Q: What does r2SCAN give for rhombohedral barium chromate(V) [R-3m]?
A: The volume is 15.7 Å³ per atom.
When it is measured, the volume is 15.68 Å³/atom (296 K, diffraction).

Task: estimate the r2SCAN+U result for rhombohedral FeMnBiSrO6 [R3].
Answer: volume 11.7 Å³ per atom

Task: estimate the r2SCAN result for tetragonal RhNb2Zr2 [I4/mmm].
Answer: volume 18.7 Å³ per atom

Q: What does r2SCAN0 give for cubic BeCd3Te4 [P-43m]?
A: The volume is 31.2 Å³ per atom.